Task: estimate the r2SCAN meta-GGA result for monoclinic LiTaSiO$_{5}$ (P2$_{1}$/c, #14).
Answer: ΔH$_{f}$ -3.0 eV per atom

In experiments on Pt3Al (P4/mbm), the formation enthalpy is -280 kJ/mol, or -0.7255 eV/atom (quoted from the de Boer 1988 and Pretorius 1991 compilations).
Q: What does r2SCAN meta-GGA give for Pt3Al (P4/mbm)?
A: The ΔH$_{f}$ is -0.7 eV per atom.

Q: What does r2SCAN+rVV10 give for tetragonal Cu$_{2}$FeI$_{4}$ (I$\bar{4}$, #82)?
A: The ΔH$_{f}$ is -0.2 eV per atom.

Task: estimate the r2SCAN meta-GGA result for Ni33O32 (P-42m).
Answer: ΔH$_{f}$ -1.0 eV per atom

Task: estimate the r2SCAN meta-GGA result for monoclinic CaBAsO$_{5}$ (P2$_{1}$/c, #14).
Answer: ΔH$_{f}$ -2.3 eV per atom

Task: estimate the r2SCAN+rVV10 result for cubic Ba$_{4}$BiSe$_{3}$ (Pm$\bar{3}$m, #221).
Answer: ΔH$_{f}$ -1.9 eV per atom

Task: estimate the r2SCAN+U result for cubic Ni$_{5}$Co$_{3}$O$_{8}$ (Im$\bar{3}$m, #229).
Answer: ΔH$_{f}$ -1.2 eV per atom

Q: What does r2SCAN meta-GGA give for Hf3Al (I4/mmm)?
A: The ΔH$_{f}$ is -0.2 eV per atom.

Q: What does r2SCAN meta-GGA give for trigonal MgPdTeO$_{6}$ (P$\bar{3}$1c, #163)?
A: The ΔH$_{f}$ is -1.3 eV per atom.

Q: What does r2SCAN meta-GGA give for triclinic Cu$_{2}$Mo$_{4}$O$_{13}$ (P$\bar{1}$, #2)?
A: The ΔH$_{f}$ is -1.8 eV per atom.

Q: What does r2SCAN meta-GGA give for rosiaite-type strontium metaantimonate?
A: The ΔH$_{f}$ is -2.1 eV per atom.

Q: What does r2SCAN meta-GGA give for triclinic Ni$_{8}$Cu$_{3}$Ga$_{4}$Sn$_{2}$Ge$_{2}$ (P1, #1)?
A: The ΔH$_{f}$ is -0.2 eV per atom.

Task: estimate the HSE06 hybrid DFT result for rhombohedral AgTaWO$_{6}$ (R3, #146).
Answer: ΔH$_{f}$ -2.1 eV per atom

Task: estimate the B3LYP result for tetragonal SrCu$_{2}$O$_{2}$ (I4$_{1}$/amd, #141).
Answer: ΔH$_{f}$ -1.6 eV per atom

Task: estimate the r2SCAN meta-GGA result for trigonal KCu$_{3}$S$_{2}$ (P$\bar{3}$m1, #164).
Answer: ΔH$_{f}$ -0.6 eV per atom

Q: What does r2SCAN+rVV10 give for tetragonal RhCuCd$_{2}$Sb$_{2}$ (I$\bar{4}$2d, #122)?
A: The ΔH$_{f}$ is -0.2 eV per atom.